## Y3Pt4Si4 (#71)
DFT-r2SCAN results
volume per atom: 17.7 Å^3/atom

## LuSeCl (#14)
DFT-PBE results
volume per atom: 25.8 Å^3/atom

## CsBiMo2O8 (#147)
r²SCAN+rVV10 results
volume per atom: 19.9 Å^3/atom

## HgIBr (#8)
r²SCAN+D4 results
volume per atom: 37.4 Å^3/atom

## Tl2VI4 (#55)
DFT-PBE results
volume per atom: 41.9 Å^3/atom

## Sr5Rh8Ge5 (Amm2), no spin
DFT-r2SCAN results
volume per atom: 19.1 Å^3/atom

## Co3B (#62)
DFT-PBE results
volume per atom: 9.4 Å^3/atom
expt.: volume = 9.54 Å³/atom (diffraction)

## Rb6(As2O7)(ClO4)2 (#166)
r²SCAN+rVV10 results
volume per atom: 19.1 Å^3/atom

## NaLaFeNbO6 (#4)
r²SCAN+U results
volume per atom: 12.2 Å^3/atom

## MgNiPt2O6 (#65)
r²SCAN+U results
volume per atom: 10.6 Å^3/atom

## La3Ni2Pd2Zn4 (#71)
DFT-r2SCAN results
volume per atom: 19.4 Å^3/atom

## Cs4Au6S5 (P31m)
r²SCAN+rVV10 results
volume per atom: 31.5 Å^3/atom
expt.: volume = 32.04 Å³/atom (diffraction)

## AgCuS4 (#10)
r²SCAN+rVV10 results
volume per atom: 17.9 Å^3/atom

## La2I3 (#12)
r²SCAN+rVV10 results
volume per atom: 40.3 Å^3/atom

## LiMnC (#216)
DFT-r2SCAN results
volume per atom: 9.8 Å^3/atom

## WRuB (#63), non-spin-polarized
DFT-r2SCAN results
volume per atom: 11.6 Å^3/atom

## Ba2SrZr3O9 (#176)
DFT-r2SCAN results
volume per atom: 15.2 Å^3/atom

## KSc(CO3)2 (R-3m)
DFT-r2SCAN results
volume per atom: 12.8 Å^3/atom

## NaAlP2 (#119)
r²SCANh results
volume per atom: 19.2 Å^3/atom

## Y2MgN (#194)
DFT-r2SCAN results
volume per atom: 22.1 Å^3/atom

## perovskite CaTiO3 (#62)
DFT-r2SCAN results
volume per atom: 11.1 Å^3/atom
expt.: volume = 11.17 Å³/atom (diffraction)

## Cr2O5 (C2/m)
r²SCAN+U results
volume per atom: 13.2 Å^3/atom

## MnFe2CoB4 (#44)
DFT-r2SCAN results
volume per atom: 8.0 Å^3/atom

## Mn4Sc3N8 (#166)
DFT-r2SCAN results
volume per atom: 9.9 Å^3/atom